| Compound | Space group | System | Functional | Remark | Heat of formation [eV atom⁻¹] | observed |
|---|---|---|---|---|---|---|
| Cu2MnGeSe4 | I-42m, #121 | - | r2SCAN | - | -0.46 | - |
| AgCo2AlTe4 | I-42m, #121 | - | MS-PBEl | not the ground state; doubtful: it includes the strain energy of another functional's geometry | 0.01 | - |
| Cd5HgS5Te | P3m1, #156 | - | HSE06 | - | -0.60 | - |
| PtAgIr6 | P4/mmm, #123 | - | optB88-vdW | - | 0.27 | - |
| MnSn6 | Cmcm, #63 | - | optB86b-vdW | doubtful: it includes the strain energy of another functional's geometry | 0.10 | - |
| Cs2NiF4 | I4/mmm, #139 | - | LDA | doubtful: it includes the strain energy of another functional's geometry | -2.45 | - |
| KPbBr3 | R-3c, #167 | - | r2SCAN | - | -1.53 | - |
| VAsO5 | P4/nmm, #129 | - | r2SCAN+D3(BJ) | - | -1.87 | - |
| KAlTe2 | P42/m, #84 | - | PBEsol | - | -0.69 | - |
| Mn9Cd3CN2 | P-3m1 | - | r2SCAN | - | -0.26 | - |
| Ru2B3 | P63/mmc, #194 | - | PET-OMat-S (machine-learned potential) | - | -0.30 | - |
| MgPdRuGe2 | I-4m2, #119 | - | MACE-MPA-0 (machine-learned potential) | - | -0.32 | - |
| ZrGa | Cmcm, #63 | - | r2SCAN+SOC | doubtful: it includes the strain energy of another functional's geometry | -0.73 | - |
| Ti8CoPd3 | P4/mmm | - | SCAN+rVV10 | doubtful: it includes the strain energy of another functional's geometry | -0.48 | - |
| PdPt5Ge3 | Amm2, #38 | - | PBEsol | - | -0.43 | - |
| V7Ni | I4/mmm, #139 | - | MACE-MPA-0 (machine-learned potential) | - | -0.04 | - |
| Pd2Ni | I4/mmm, #139 | in the ferromagnetic phase | HSE06 | doubtful: it includes the strain energy of another functional's geometry | -0.23 | - |
| SrAgAs | Immm, #71 | - | PBEsol | - | -0.67 | - |
| MnAu4Zn3 | I4/mmm, #139 | - | MACE-MPA-0 (machine-learned potential) | - | -0.18 | - |
| CrPt4Zn | P4/mmm, #123 | - | PET-OMat-S (machine-learned potential) | not the ground state | -0.31 | - |
| Fe5PtPd3Ni | P4mm, #99 | - | SevenNet-l3i5 (machine-learned potential) | - | -0.13 | - |
| ordered Hf0.5Zr0.5Ga | C2, #5 | - | PET-MAD-S 1.6 (machine-learned potential) | - | -0.66 | - |
| Mg4Nb2O9 | P63/m, #176 | - | LAK | doubtful: it includes the strain energy of another functional's geometry | -3.03 | Mg4Nb2O9 (P-3c1): formation enthalpy -4424 kJ/mol (powder, DSC heat of reaction of MgO with Nb2O5) |
| La6In2GaGe | F222, #22 | - | PBEsol | - | -0.54 | - |